Simulation summary

crystal	space group	case	method	remark	volume per atom [Å^3/atom]	lab value
cobalt gallium germanide CoGaGe	Pnma	-	BEEF-vdW	-	15	-
Ge2AsP	Aem2	2 + 2 superlattice	PBEsol	-	19	-
Cr-Pt compound CrPt	P4/mmm	-	TM	-	13	-
CaPd2GeSi	P4/nmm	-	PBEsol	-	18	-
Fe-Ru compound Fe₃Ru	P6₃/mmc	-	PBEsol	-	11	-
MnRuAs₂P₂	P2	2 + 2 superlattice	PBEsol	-	15	-
Zr₆Ga₂CN	C2/m	1 + 1 superlattice	SevenNet-0 (machine-learned potential)	-	18	-
terbium copper indium carbide Tb₂CuInC	P4/mmm	-	PBEsol	-	19	-
BaSrIn₂Sn₂H₂	Pm	1 + 1 superlattice	HSE06	-	26	-
yttrium titanium germanide YTiGe	P4/nmm	-	r2SCAN	-	21	volume = 20.85 Å³/atom (diffraction)
CuHg2GaSe2S2	Cm	2 + 2 superlattice	PBEsol	-	23	-
HfTaTeSSe₂	Pm	2 + 2 superlattice	rVV10	-	25	-
Hf-Mn-Fe compound Hf₄MnFe₃	P4/mmm	-	MACE-MPA-0 (machine-learned potential)	-	16	-
Sc-Os-Ru-Co compound Sc₄Os₃Ru₃Co₂	R3̄m	2 + 2 superlattice	PBEsol	-	15	-
niobium molybdenum arsenide NbMoAs₄	P2/c	2 + 2 superlattice	r2SCAN	-	18	-
Mg-Y compound Mg₅Y	Cmmm	-	PBEsol	-	24	-
InSeH	Pm	-	LDA	doubtful: it relaxed to a cell whose proportions differ from the given one's by over 8%	23	-
Cr8InGa	P4/n	2 + 2 superlattice	r2SCAN-L	-	12	-
Nb-Mo-Ru-Co compound NbMoRu₂Co₂	P6̄m2	1 + 1 superlattice	LAK	-	14	-
ordered Si₀.₅Ge₀.₅	P2₁	2 + 2 superlattice	GFN1-xTB (tight binding)	-	21	-
Mo-W-Ir-Co compound MoWIr₂Co₄	Amm2	1 + 1 superlattice	PBEsol	-	12	-
platinum boride Pt₂B	P6₃/mmc	-	PBEsol	-	13	-
scandium zirconium titanium oxide Sc₄ZrTiO₂	P3̄m1	2 + 2 superlattice	PBEsol	-	16	-
manganese iron germanide Mn₂FeGe	F4̄3m	-	MACE-MPA-0 (machine-learned potential)	-	12	-
KRbBr₂F₂	Cmme	2 + 2 superlattice	PET-MAD-S 1.6+D3(BJ) (machine-learned potential)	-	25	-
Ge₄N₄SO	Cm	-	HSE06	-	15	-
ordered Nb₃Te₀.₅S₀.₅	P3̄	3 + 3 superlattice	PET-OMAD-S (machine-learned potential)	-	17	-
Pd-Ag-Al-Ga compound Pd₄Ag₂AlGa	Pmmm	1 + 1 superlattice	PBEsol	-	15	-
Zn2SnGeAs4	I-4	1 + 1 superlattice	PET-OMAD-S (machine-learned potential)	doubtful: a label or description may not fit the structure that was computed	24	-
Sc₆In₂CN	P4/mmm	2 + 2 superlattice	PBEsol	-	18	-
Cd4SeTe3	P3m1	-	SevenNet-l3i5+D3(BJ) (machine-learned potential)	-	33	-
gold gallium selenide Au₃GaSe₄	I4̄2m	-	r2SCAN	-	25	-